[r²SCAN] BaPbHf2O6 [Pmm2, orthorhombic], +6.75% shear strain between [001] and [010]: electron effective mass m* = 0.94 m0
[PBEsol+DMFT] Fe5Pt2PdNi2 [P4/mmm, tetragonal], -2.4% biaxial strain in the (100) plane: largest long-lived d-shell local moment in the paramagnetic state = 2.456 μ_B, largest unscreened (instantaneous) d-shell local moment = 2.713 μ_B
[rVV10] CSe2 [Pbcn, orthorhombic]: cell volume per atom = 28.6 Å³ per atom
[r²SCAN] Hf2Nb3MoN6 [Amm2, orthorhombic], -3% biaxial strain in the (001) plane: cell volume per atom = 10.4 Å³ per atom
[LDA] ScAuAg [I4mm, tetragonal]: second-order elastic constant C13 = 101.8 GPa, second-order elastic constant C33 = 240.4 GPa, second-order elastic constant C44 = 69.82 GPa, Poisson's ratio from the Hill-averaged bulk and shear moduli = 0.327
[PBEsol] Zr4WMn5 [P4/mmm, tetragonal] (remark: without LO-TO splitting): highest phonon wavenumber at q = 0 (without LO–TO splitting) = 288 1/cm
[PBEsol] B-Nb2O5 [C2/c, monoclinic]: electron effective mass m* = 1.22 m0 [observed: Nb2O5 (phase not stated): electron mass = 3 m_e (density-of-states)]
[HSE06] Pb3O4 [Pbam], +0.5% biaxial strain in the (001) plane: a-axis lattice constant = 7.178 Å, lattice constant b = 9.995 Å, c lattice constant = 3.434 Å, mass per unit volume = 9.242 g/cc, mean distance to the closest neighbouring atom = 2.205 Å, minimum first-shell distance around Pb = 2.146 Å [observed: unstrained Pb3O4 (P42/mbc): density = 9.1 g/cm³ (298 K)]
[r²SCAN] Li4HfS4 [I-42m, tetragonal]: electron effective mass m* = 0.72 m0
[r²SCAN] Cu3Ni [P6_3/mmc, hexagonal], on the lattice of Cu3Al: mean distance to the closest neighbouring atom = 2.561 Å, average of the 12 shortest interatomic distances from the Ni site = 2.571 Å
[HSE06] BaLaNO [R3m]: cell volume per atom = 19.7 Å³ per atom
[PET-OMAD-S (machine-learned potential)] Au2Ag3 [Immm], +1.8% shear strain between [010] and [100]: energy relative to the unstrained structure = 0.770 meV atom⁻¹, shear stress = 0.825 GPa
[LDA] Mn3CoPd2 [P4/mmm, tetragonal]: density of states within about 0.2 eV of the Fermi energy = 0.762 states/eV per atom, spin polarization near the Fermi level = 14.82 %, largest single-site spin moment (m_max) = 3.655 μ_B
[AM05] MgZr3Ir2NiZn2 [Amm2, orthorhombic] (remark: doubtful: it includes the strain energy of another functional's geometry): formation energy from the elements = -0.54 eV atom⁻¹
[HISS] Hf2ZrNi4Sb4 [I-42m, tetragonal]: computed direct band gap = 1.272 eV
[HSE06] Al6S2OSe6 [Imm2, orthorhombic]: a-axis lattice constant = 11.22 Å, lattice constant b = 11.46 Å, c lattice constant = 5.613 Å, mass per unit volume = 3.292 g/cc, mean distance to the closest neighbouring atom = 2.177 Å
[BEEF-vdW] ZrNb2Mn3 [I4/mmm, tetragonal]: formation energy from the elements = -0.13 eV atom⁻¹
[MACE-MPA-0 (machine-learned potential)] Cu2RhCo4Ni [P4/mmm, tetragonal]: second-order elastic constant C44 = 125.4 GPa, Poisson's ratio from the Hill-averaged bulk and shear moduli = 0.285, polycrystalline longitudinal elastic wave velocity vl = 5.723 km s⁻¹, transverse elastic wave velocity in the polycrystal = 3.137 km s⁻¹, Debye temperature derived from elastic moduli = 459.4 K
[r²SCAN] β-Zr [Im-3m] (remark: doubtful): cell volume per atom = 23.0 Å³ per atom [observed: volume = 23.72 Å³/atom (diffraction)]
[LDA] Ti2Ir4Ni2B [I4/mmm, tetragonal] (remark: doubtful: it includes the strain energy of another functional's geometry): formation energy from the elements = -0.63 eV atom⁻¹
[HSE06] TiMoWO9 [P4mm, tetragonal]: cell volume per atom = 14.0 Å³ per atom
[r²SCAN] TaGaO2 [R-3m, rhombohedral]: density of states within about 0.2 eV of the Fermi energy = 0.330 states/eV per atom, mean Fermi speed = 6.926 10⁵ m/s
[B3LYP] Sr2CaBi2 [Cmc21]: computed direct band gap = 1.269 eV
[PBEsol] V6CrRu [Cmmm], at 10 GPa: density of states within about 0.2 eV of the Fermi energy = 0.982 states/eV per atom